Computed values

- LiLaF4 (I41/a): r2SCAN with spin–orbit coupling bandgap (r2SCAN, SOC included) 7.47 eV
- TiK2OS2 (C2/c): r2SCAN with spin–orbit coupling bandgap (r2SCAN, SOC included) 1.81 eV
- double perovskite WCdBa2O6 (Fm-3m): r2SCAN with spin–orbit coupling bandgap (r2SCAN, SOC included) 3.42 eV
- molybdenum dibromide dioxide (Cc): r2SCAN with spin–orbit coupling bandgap (r2SCAN, SOC included) 1.39 eV
- Ca3SiO4Br2 (P-1): r2SCAN with spin–orbit coupling bandgap (r2SCAN, SOC included) 5.12 eV
- Mg4B6O12Se (I-43m): r2SCAN with spin–orbit coupling bandgap (r2SCAN, SOC included) 6.01 eV
- SrMgAsBr (R-3m): r2SCAN with spin–orbit coupling bandgap (r2SCAN, SOC included) 2.16 eV
- aluminum vanadate (C2/m): r2SCAN with spin–orbit coupling bandgap (r2SCAN, SOC included) 2.72 eV
- MgSrSi (P63/mmc): r2SCAN with spin–orbit coupling bandgap (r2SCAN, SOC included) 0.13 eV
- Ge2As2Te5 (P-3m1): r2SCAN with spin–orbit coupling bandgap (r2SCAN, SOC included) 0.16 eV
- wurtzite-derived Mg2PN3: r2SCAN with spin–orbit coupling bandgap (r2SCAN, SOC included) 4.30 eV; vs measured: band gap 5.0 eV (powder, diffuse reflectance)
- LiBr·H2O (Pmma): r2SCAN with spin–orbit coupling bandgap (r2SCAN, SOC included) 5.14 eV
- SnPt3Tl2S6 (P-3m1): r2SCAN with spin–orbit coupling bandgap (r2SCAN, SOC included) 1.16 eV
- C20H24N4O8 (P-1): r2SCAN with spin–orbit coupling bandgap (r2SCAN, SOC included) 1.86 eV
- TlLi4SbO6 (C2): r2SCAN with spin–orbit coupling bandgap (r2SCAN, SOC included) 2.67 eV
- Zn2GeSiN4 (I-42m): r2SCAN with spin–orbit coupling bandgap (r2SCAN, SOC included) 2.22 eV
- Ag2Cs4SbP (Amm2): r2SCAN with spin–orbit coupling bandgap (r2SCAN, SOC included) 1.29 eV
- diindium pentatelluride(II): r2SCAN with spin–orbit coupling bandgap (r2SCAN, SOC included) 0.98 eV
- C11H7ClFN3O (P-1): r2SCAN with spin–orbit coupling bandgap (r2SCAN, SOC included) 2.99 eV
- C6H4CsNO3 (P21/c): r2SCAN with spin–orbit coupling bandgap (r2SCAN, SOC included) 2.99 eV
- Ga2Ba3Te6 (C2/c): r2SCAN with spin–orbit coupling bandgap (r2SCAN, SOC included) 1.31 eV
- Cd3(BO3)(PO4) (Pna21): r2SCAN with spin–orbit coupling bandgap (r2SCAN, SOC included) 2.77 eV
- FrPaTe3 (Pm-3m): r2SCAN with spin–orbit coupling bandgap (r2SCAN, SOC included) 0.20 eV
- C8H12Br2Se (C2/c): r2SCAN with spin–orbit coupling bandgap (r2SCAN, SOC included) 2.73 eV